First-principles data

* monoclinic Zn₂Ta₃O₈ (zinc tantalum oxide) in C2/m, #12: DFT-r2SCAN electronic density of states near the Fermi level (within about 0.4 eV) 0.288 states/eV per atom
* trigonal WInO₄ (tungsten indium oxide) in P3̄m1, #164, (101̄0) biaxial strain, ε = -1%: DFT-PBEsol volume per atom 17.9 A^3/atom
* rhombohedral BaBi₂Ga₂O₇ (barium bismuth gallium oxide) in R32, #155: DFT-r2SCAN hole effective mass (harmonic mean over directions) 1.372 m0
* IrGe2 in Fm-3m: MACE-MPA-0 (machine-learned potential) volume per atom 17.5 A^3/atom
* Ba2Pd4Zn3Ga in P-4m2: DFT-r2SCAN E_f -0.58 eV per atom
* Y4Hf3Zr3O18 in Cm, at 5 GPa: DFT-r2SCAN volume per atom 13.7 A^3/atom
* orthorhombic CN₂OSe₂ in P2₁2₁2₁, #19, under 1 GPa: HSE06+D3(BJ) theoretical direct band gap 2.276 eV
* tetragonal Cs₂NiBr₅ (cesium nickel bromide) in P4/mmm, #123: DFT-HSE06 volume per atom 38.5 A^3/atom
* rhombohedral Ca₆W₂N₆O in R3̄, #148, under 3 GPa: DFT-r2SCAN electron effective mass 1.75 m0
* triclinic NbMoCo intermetallic in P1, #1: DFT-HSE06 (remark: doubtful: it includes the strain energy of another functional's geometry) E_f 0.39 eV per atom
* monoclinic AuAg₄CuSn₄ intermetallic in Pm, #6, (001) biaxial strain, ε = +2%: DFT-PBEsol (remark: doubtful) electronic density of states near the Fermi level (within about 0.2 eV) 0.321 states/eV per atom
* trigonal RuCo₆Ag₃ intermetallic in P3m1, #156, +2.4% uniaxial deformation along [11̄00]: DFT-HSE06 theoretical band-gap energy 0.00 eV
* tetragonal Ba₂TiNbO₆ (barium titanium niobium oxide) in P4/mmm, #123: AM05 E_f -3.15 eV per atom
* orthorhombic BaCaPb₄ intermetallic in Pnma, #62, (010) biaxial strain, ε = +3%: DFT-HSE06 electronic density of states near the Fermi level (within about 0.4 eV) 0.439 states/eV per atom, mean biaxial stress (tension positive) 1.443 GPa
* tetragonal NbSnAs (niobium tin arsenide) in P4/nmm, #129: vdW-DF-C09 volume per atom 19.9 A^3/atom
* orthorhombic Sn₂Ge₃Se₅ in Immm, #71, (001) biaxial strain, ε = -1.5%: DFT-HSE06 theoretical band-gap energy 0.00 eV [experimental value: Sn0.40Ge0.60Se (Pnma): band gap 1.05 eV (nanostructure, diffuse reflectance)]